DFT results

ScNi2Cd (Fm-3m), on the lattice of ScPd2Cd by r²SCAN -> max. atomic spin moment m_s 0.440 μ_B
tetragonal RhSn2 (No. 140), under biaxial strain of +2% in the (110) plane by BLYP -> density of states within about 0.2 eV of the Fermi energy 0.434 states/eV per atom
trigonal Pb5Se4Te (No. 156) by PET-OMat-S (machine-learned potential) -> volume per atom 38.5 A^3/atom
tetragonal MnRu5Si4 (No. 123) by r²SCAN (remark: not the ground state; doubtful) -> spin polarisation of the electronic states near the Fermi level 54.74 %
orthorhombic ScB3N4 (No. 38), ordered Imm2 structure by r²SCAN -> volume per atom 8.2 A^3/atom
MgMnCu4Al2 (P4/mmm) by PET-OMat-S (machine-learned potential) (remark: not the ground state) -> compression modulus 107 GPa
monoclinic YCuGa (No. 12) by PBEsol -> E_form -0.54 eV atom⁻¹
TaFeAgO6 (P312) by MACE-MPA-0 (machine-learned potential) -> lowest zone-centre optic mode frequency (negative when imaginary) 79.06 cm⁻¹
RbCuMnTe2 (I-4m2) by MS-PBEl -> electron effective mass m* 1.27 m₀
orthorhombic Nb6MoMn (No. 47) by MACE-MPA-0 (machine-learned potential) -> configurational energy (I4/mmm ordering taken as zero) -9.452 meV per atom
NaCl-type tin(II) telluride, +1.5% [111] uniaxial strain, lateral dimensions fixed by TM -> E_strained − E_unstrained 0.946 meV per atom, uniaxial stress σ (positive in tension) 0.809 GPa
hexagonal Ti4GaC2O (No. 187) by r2SCAN+rVV10 -> volume per atom 11.7 A^3/atom
rhombohedral TiNb2Ir4Al (No. 166) by MS-PBEl -> E_form -0.60 eV atom⁻¹
brannerite-type zinc metavanadate, -1% uniaxial deformation along [001] by mBJ -> directionally averaged hole effective mass (harmonic mean) 1.499 m₀
hexagonal tungsten(VI) oxide (No. 182), with the lattice vectors of TeO3 by HSE06 -> calculated minimum direct band gap 2.941 eV, median of the energy distribution of optical transitions 5.649 eV; vs measured: unstrained WO3 (P21/c): smallest direct gap 3.5 eV (direct optical gap, photoelectrochemical)
Sn3O4 (P21/c), -3% biaxial strain in the (100) plane by rev-vdW-DF2 -> volume per atom 16.1 A^3/atom
monoclinic cobalt niobate (No. 12) by HSE06 -> E_form -2.48 eV atom⁻¹
Ti2NbCo6Ni3 (R3m), -1% biaxial strain in the (11-20) plane by HSE06 -> calculated bandgap energy 0.00 eV
orthorhombic IrCoRhAl4 (No. 38), under biaxial strain of -1% in the (001) plane by PET-OMat-S (machine-learned potential) -> E_strained − E_unstrained 2.959 meV per atom, avg. in-plane stress (+ = tension) -3.350 GPa
monoclinic Ru4NiAl5 (No. 12), -3% uniaxial deformation along [010] by PBEsol -> density of states within about 0.2 eV of the Fermi energy 0.538 states/eV per atom, E_strained − E_unstrained 11.41 meV per atom, uniaxial stress σ (positive in tension) -9.407 GPa
rhombohedral Cd3SnSe2Te2 (No. 160) by PET-MAD-S 1.6 (machine-learned potential) -> polycrystalline shear modulus in the Voigt-Reuss-Hill approximation 23.11 GPa, VRH Young's modulus 60.49 GPa, elastic modulus C11 83.62 GPa, elastic modulus C12 38.11 GPa, elastic modulus C13 37.68 GPa, elastic modulus C33 80.44 GPa
Nb3Co2Al3 (P-62m) by PET-OMat-S (machine-learned potential) -> E_form -0.27 eV atom⁻¹
cubic plutonium monoantimonide (No. 225) by PBEsol -> volume per atom 28.9 A^3/atom; vs measured: volume 30.15 Å³/atom (diffraction)
triclinic C14H14N4O6 (No. 2), at p = 2 GPa by optB86b-vdW -> calculated bandgap energy 1.92 eV